At the SevenNet-l3i5 (machine-learned potential) level, tetragonal CaFe2B2 in I4/mmm shows an average volume per atom of 13 Å³/atom. According to WC, tetragonal PdFeCl4 in I-4 (up-down-up-down spin configuration) has a largest single-site spin moment (m_max) of 3.288 Bohr magnetons. At the MS-PBEl level, tetragonal Sc4Sb2PSe in P4/mmm shows a DOS within ~0.2 eV of EF of 0.265 states/eV per atom. At the PET-OMat-S (machine-learned potential) level, tetragonal WCoNi2Al4 in P4/mmm (remark: doubtful: it relaxed to a cell whose proportions differ from the given one's by over 8%; without LO-TO splitting) shows an ω_max(Γ) of 365 1/cm. At the HSE06 level, orthorhombic Cd3Be2S5 in Imm2 (with the lattice vectors of Cd3Be2Se5) shows a theoretical energy band gap of 2.4 eV. According to r²SCAN, orthorhombic Ag2Cu2Al in Imm2 (under uniaxial strain of -3% in the [100] direction, other dimensions fixed) (remark: doubtful) has an energy difference ΔE with respect to the unstrained lattice of 8.041 meV per atom. At the r²SCAN level, monoclinic Pb7STe6 in C2/m (+0.5% (001) biaxial strain) shows a lattice parameter a of 15.22 Å, a b lattice parameter of 4.592 Å, a c-axis lattice parameter of 13.64 Å, a mass per unit volume of 7.878 g/cm³, an average nearest-neighbor distance ⟨dNN⟩ of 3.167 Å and a shortest S–X distance (X in the first shell) of 3.060 Å. According to PBEsol, orthorhombic Pt10CdIn in Cmmm (+1.6% (001) biaxial strain) has an average volume per atom of 16 Å³/atom. According to r²SCAN+D3(BJ), trigonal TaW2S4Se2 in P3m1 has a lattice parameter a of 3.259 Å, a c-axis lattice parameter of 19.36 Å, a mass per unit volume of 7.784 g/cm³, an average nearest-neighbor distance ⟨dNN⟩ of 2.468 Å, a shortest S–X distance (X in the first shell) of 2.425 Å and a distance from sulfur to the furthest atom in its first coordination sphere of 2.426 Å. At the PBEsol+DMFT level, orthorhombic AgCuCoSn in Pmmm shows a largest persistent d-electron local moment in the paramagnet of 0.461 Bohr magnetons, a max. d-shell μ_inst of 1.446 Bohr magnetons and a mass enhancement m*/m of 1.684. According to r²SCAN, tetragonal CoNi3 in I4/mmm has a formation energy from the elements of 0.0 eV atom⁻¹. According to PET-OMAD-S (machine-learned potential), trigonal Hf3Si5C8 in P3m1 has a lowest zone-center optical phonon frequency (negative if imaginary) of 20.86 1/cm. At the HSEsol level, tetragonal NaCdAsO4 in I-4 shows an average volume per atom of 16 Å³/atom. Measurements on NaCdAsO4 (Pnma) find a volume of 13.66 Å³/atom (293 K, diffraction). At the r²SCAN level, pyrochlore Lu2V2O7 in Fd-3m (at 4 GPa) shows a spin polarization ratio near the Fermi energy of 99.97 % and a largest single-site spin moment (m_max) of 1.007 Bohr magnetons. As measured, Lu2V2O7 (Fd-3m) at ambient pressure has an ordered moment of 0.97 μB (powder, for V, 5 K, SQUID saturation moment per V). According to rSCAN, β-tridymite SiO2 (shear strain of +0.75% between the [11-20] and [0001] directions) has a theoretical Eg (direct) of 6.068 eV. In experiments on unstrained SiO2 (P42/mnm), the optical gap is 8.75 eV (single crystal, 290 K, optical absorption threshold). According to HSE06, rhombohedral ZnPbO3 in R32 (R32 atomic arrangement with 57% mixed pairs) has a mass per unit volume of 8.684 g/cm³, an average nearest-neighbor distance ⟨dNN⟩ of 2.058 Å, a lattice parameter a of 5.414 Å and a c-axis lattice parameter of 28.98 Å. According to TM, tetragonal TaPt6Ga in P4/mmm has a DOS within ~0.2 eV of EF of 0.214 states/eV per atom. According to PET-OMat-S (machine-learned potential), trigonal CaK2Se2 in P-3m1 (+1.6% (10-10) biaxial strain) has an energy difference ΔE with respect to the unstrained lattice of 1.405 meV per atom and an average in-plane stress (σxx + σyy)/2 (tensile > 0) of 0.406 GPa. At the HSE06+BSE level, trigonal SrSbAsO6 in P312 shows a median optical excitation energy of 9.409 eV. At the PET-MAD-S 1.6 (machine-learned potential) level, orthorhombic ZrVW in Imma (uniaxially strained by -1.2% along [001]) shows an energy difference ΔE with respect to the unstrained lattice of 1.234 meV per atom and a uniaxial stress (tension positive) of -1.832 GPa. At the MACE-MPA-0 (machine-learned potential) level, monoclinic VMoGe3As in Cm shows a formation energy from the elements of -0.1 eV atom⁻¹. At the PBEsol level, V2CoGa in Immm shows an average volume per atom of 12 Å³/atom. At the r²SCAN level, tetragonal HfZrSi2O8 in P422 (with the lattice vectors of HfZrTi2O8) shows an average nearest-neighbor distance ⟨dNN⟩ of 1.800 Å and a ⟨dNN⟩ (Si site, 4-fold coordination) of 1.708 Å. According to HSE06, cubic ScPd2Cd in Fm-3m has an average volume per atom of 17 Å³/atom.